Simulation summary

PbZrCa$_{2}$O$_{6}$ (P4/mmm) was studied in SevenNet-l3i5 (machine-learned potential), where its lowest ω$_{opt}$(Γ) (< 0 if imaginary) equals -225.4 1/cm.
Within r2SCAN, P$_{2}$O$_{5}$ (Fdd2) is found to have an effective mass of electrons of 0.53 mₑ.
Within HSE06, an ultrathin sheet of CrSiTe$_{3}$ (in-plane ε$_{xx}$ = ε$_{yy}$ = +2%) is found to have an electron affinity (EA) of 4.4 eV.
LiBSiS$_{4}$ (I$\bar{4}$) was studied in PBEsol, where its elastic-constant Debye temperature T$_{D}$ equals 417.6 K.
Within PET-OMAD-S (machine-learned potential), AlY$_{5}$N$_{6}$ (P31m) is found to have a V/N of 16 Å³/atom.
Se (Pbam) (pressure: 1 GPa) was studied in LDA, where its electronic density of states near the Fermi level (within about 0.2 eV) equals 0.478 states/eV per atom and its mean carrier speed at the Fermi energy equals 9.074 10⁵ m/s.
AgCs$_{3}$O (P6$_{3}$/mmc) (-3% (10$\bar{1}$0) biaxial strain, out-of-plane dimension fixed) was studied in LDA, where its calculated VBM–CBM gap equals 1.2 eV.
Within PBEsol, IrRhCo2 (R-3m) (+2.25% shear strain between [0001] and [1-100]) is found to have a ⟨d$_{NN}$⟩ of 2.544 Å, a minimum first-shell coordination distance d$_{min}$ of Rh of 2.540 Å and a maximum first-shell Rh–neighbour separation r$_{max}$ of 2.620 Å.
PtHfS$_{4}$ (P2/m) (under uniaxial strain of +1.6% in the [001] direction) was studied in GW (G0W0@PBE) (remark: doubtful: the step to a band edge, which was taken from another method's bands, may not hold here), where its calculated VBM–CBM gap equals 1.3 eV.
PtCu (P4/mmm) (at 6 GPa) was studied in PBEsol, where its lattice constant a equals 2.712 Å, its unit-cell parameter c equals 3.520 Å, its mass density equals 16.59 g/cm3, its ⟨d$_{NN}$⟩ equals 2.603 Å, its minimum first-shell coordination distance d$_{min}$ of Pt equals 2.603 Å and its maximum first-shell Pt–neighbour separation r$_{max}$ equals 2.712 Å. Experiment gives PtCu (rhombohedral mineral, R-3m) at ambient pressure a density of 15.63 g/cm³ (calculated from X-ray cell).
ReMoS$_{3}$Se (Pmm2) (under uniaxial strain of +1.6% in the [010] direction) was studied in rev-vdW-DF2, where its maximum first-shell Mo–neighbour separation r$_{max}$ equals 2.545 Å and its ⟨ε$_{⊥}$⟩ equals -0.138 %.
Within PBE, tetragonal TiPbO$_{3}$ (under uniaxial strain of -1.5% in the [110] direction) is found to have an energy relative to the unstrained structure of 1.654 meV/atom and a σ$_{uniaxial}$ (tensile > 0) of -2.547 GPa.
GaInSc$_{2}$O$_{6}$ (P$\bar{3}$m1) (-0.8% biaxial strain parallel to (0001)) was studied in rev-vdW-DF2, where its m$_{h}$* (harmonic average over directions) equals 0.742 mₑ.
Within LDA, LiSbSe$_{2}$ (Cm) (+3% biaxial strain parallel to (001)) is found to have a lattice constant a of 5.785 Å, a b-axis lattice constant of 5.782 Å, a unit-cell parameter c of 5.567 Å, a mass density of 5.114 g/cm3, a ⟨d$_{NN}$⟩ of 2.626 Å and a minimum first-shell coordination distance d$_{min}$ of Sb of 2.544 Å.
Ni$_{2}$FeMn (Pmmm) (+1.5% biaxial strain parallel to (010)) was studied in PBEsol, where its maximum first-shell Fe–neighbour separation r$_{max}$ equals 2.514 Å and its lattice strain Δd/d$_{0}$ of the (010) planes equals -1.481 %.
Within PBE+D3(BJ), Cd6S3Se2Te (P4/mmm) (at 2 GPa) is found to have a V/N of 22 Å³/atom.
InScY$_{2}$N$_{4}$ (C2/m) (under uniaxial strain of -1.2% in the [001] direction) was studied in r2SCAN0, where its calculated smallest valence-to-conduction band gap at the same k-point equals 3.377 eV.
Within PET-OMAD-S (machine-learned potential), AlGaNP (P3m1) (-3% (10$\bar{1}$0) biaxial strain, out-of-plane dimension fixed) (remark: without LO-TO splitting) is found to have a highest Γ-point phonon frequency of 711 1/cm.
Within PBE+D3(BJ), Mo$_{2}$WTaSe$_{8}$ (Pmm2) (+2% biaxial strain parallel to (010)) is found to have an energy relative to the unstrained structure of 10.30 meV/atom and an average in-plane stress (tensile positive) of 4.055 GPa.
cubic CrN was studied in PBE (remark: not the ground state), where its electronic density of states near the Fermi level (within about 0.2 eV) equals 1.159 states/eV per atom, its mean carrier speed at the Fermi energy equals 2.150 10⁵ m/s, its spin polarization near E$_{F}$ equals 71.50 % and its largest local spin magnetic moment μ$_{spin}$ equals 2.415 μ_B. In the lab, it shows an ordered moment of 2.4 μB (for Cr, in the orthorhombic phase below the Néel point, by neutron diffraction).
Within PW91, zinc-blende CdTe (F$\bar{4}$3m) (remark: without LO-TO splitting) is found to have a highest Γ-point phonon frequency of 134 1/cm. Measurements on CdTe (F-43m) find a highest zone-centre phonon of 141 cm⁻¹ (Raman scattering).
TaSb2VO10 (Amm2) (+0.75% biaxial strain in the (010) plane) was studied in PBEsol, where its lattice constant a equals 6.988 Å, its b-axis lattice constant equals 6.881 Å, its unit-cell parameter c equals 9.384 Å, its mass density equals 4.677 g/cm3, its ⟨d$_{NN}$⟩ equals 1.844 Å and its minimum first-shell coordination distance d$_{min}$ of Sb equals 1.890 Å.
Pd6Ge2Si (P-6) was studied in PBEsol, where its B$_{0}$ equals 179 GPa.
Within optB88-vdW, Mo3ReTe8 (Pmm2) is found to have a heat of formation of -0.1 eV per atom.
Within MACE-MPA-0 (machine-learned potential), ferruccite (NaBF4) (Cmcm) (+3.6% shear strain between [010] and [001]) is found to have an energy relative to the unstrained structure of 0.560 meV/atom and a shearing stress of 0.395 GPa.
W3HfSe6Te2 (P3m1) was studied in PBE+D3(BJ), where its heat of formation equals -0.5 eV per atom.
Within PBE, SnHfMg$_{4}$Si$_{2}$N$_{8}$ (P1) is found to have a calculated VBM–CBM gap of 2.3 eV.
Within PBE, PtTiSi (F$\bar{4}$3m) ([001] axis strained by +1%, remaining dimensions unchanged) is found to have a lowest ω$_{opt}$(Γ) (< 0 if imaginary) of 242.4 1/cm, a direction-averaged optical dielectric constant of 18.41 and a direction-averaged n(0) of 4.291.
CoKF$_{3}$ (P4/mmm) was studied in AM05, where its V/N equals 13 Å³/atom. When CoKF3 (Pm-3m) is measured, the volume is 13.49 Å³/atom (diffraction).
GaInCu$_{2}$O$_{4}$ (C2/m) was studied in r2SCAN+D3(BJ)-ATM, where its heat of formation equals -1.4 eV per atom.
Within PBEsol, LaFeO3 (Imma) is found to have a total magnetic moment per atom of 0.6 μB per atom. As measured, LaFeO3 (orthorhombic perovskite, Pnma) has a saturation moment per atom of 0.0088 μB (single crystal, in a saturating field, weak ferromagnetic moment of canted antiferromagnet, bulk).
VNbTiN$_{3}$ (P3m1) (-1.6% biaxial strain parallel to (11$\bar{2}$0)) was studied in CHGNet 0.3.0 (machine-learned potential), where its V/N equals 10 Å³/atom.